DFT results

Calculations on the W(110) surface (6.8 Å slab) with WC yield a calculated VBM–CBM gap of 0.0 eV. When bulk W (Im-3m) is measured, the band gap is 0 eV (a metal, no gap). With PET-OMat-S (machine-learned potential), we obtain for Ru₄Te₅Se₃ (space group No. 146) a polycrystalline shear modulus in the Voigt-Reuss-Hill approximation of 74.25 GPa, a Young's modulus (Voigt–Reuss–Hill average) of 184.9 GPa, a maximum phonon frequency at Γ (simulation cell) of 248.3 cm-1, an excess enthalpy over a mechanical mixture of Pa3̄ RuTe₂ and Pa3̄ RuSe₂ of 21.23 meV atom⁻¹, a Poisson's ratio νH in the Hill approximation of 0.245 and a longitudinal wave velocity of the polycrystalline aggregate of 5.081 km s⁻¹. With r2SCAN, we obtain for Hf₃CN₂ (space group No. 139) a N(E) within ~0.4 eV of EF of 0.213 states/eV per atom. Calculations on CdZn3O4 (space group Cm) with PBEsol yield an a-axis length of 12.19 Å, a unit cell dimension b of 3.310 Å, a c lattice constant of 5.766 Å, a density of 6.010 g/cm3, an average nearest-neighbor distance of 1.996 Å and a ∠(a, c) of the conventional cell of 117.7 °. With r2SCAN, we obtain for a neutral Y vacancy (site 1 of 2) in Y2TaNbO8 (space group C2) (24-atom cell) a net spin magnetization integrated over the cell of 3 μB and a largest local magnetic moment (spin contribution) of 0.598 μB. With r²SCAN+rVV10, we obtain for the (010) surface of Pt3Se4Te2 (space group C2/m) (7.7 Å film) (remark: doubtful: it includes the strain energy of another functional's geometry) a surface energy of 1.1 J m⁻². With PBE0@PBE, we obtain for the (110) surface plane of zircon (ZrSiO₄) (9.4 Å slab) a calculated VBM–CBM gap of 7.0 eV. Measurements on bulk ZrSiO4 (I41/amd) find a band gap of 7.1 eV (estimate from synchrotron-excited luminescence spectra). Calculations on L12 Pd₃Fe (space group No. 221) with r2SCAN yield a N(E) within ~0.2 eV of EF of 0.586 states/eV per atom, a spin polarization near the Fermi level of -52.73 % and a largest local magnetic moment (spin contribution) of 3.480 μB. Measurements on it find an ordered moment of 3.1 μB (ordered, for Fe). Calculations on the AlN(101̄0) surface (8.1 Å slab) with HSE06@PBE yield a calculated VBM–CBM gap of 3.8 eV. In the lab, bulk AlN (2H, P63mc) shows a band gap of 6.2 eV (300 K). With HSE06, we obtain for monoclinic InSe a calculated VBM–CBM gap of 1.2 eV. In the lab, InSe (layered) shows a band gap of 1.29 eV (indirect). Calculations on In₂SbP (space group No. 115) with B3PW91 (remark: doubtful: the run may have ended in a false, metastable or unconverged electronic or spin state) yield a calculated VBM–CBM gap of 0.0 eV. With AM05, we obtain for the InPb₄Te₅(100) surface (space group No. 139) (6.8 Å slab) a calculated VBM–CBM gap of 0.0 eV. Calculations on the AlHfN₂F(112̄0) surface (space group No. 187) (10.0 Å slab) with PBE0@PBE yield a calculated VBM–CBM gap of 2.3 eV. Calculations on La substituting for Th in ThAu2Al2 (space group P4/nmm) (10% La) with LDA yield a N(E) within ~0.4 eV of EF of 0.464 states/eV per atom. With PBEsol, we obtain for the MgSb₂(100) surface (space group No. 11) (9.1 Å slab) a work function Φ of 4.4 eV. Calculations on a (110) film of InAs (around 11 angstroms thick, outermost arsenic swapped out for nitrogen) with PBEsol yield an average nearest-neighbor distance of 2.367 Å, a vertical distance between the top and bottom atoms of 7.298 Å and a shortest interatomic distance between a substituted site and the remainder of the film of 2.128 Å.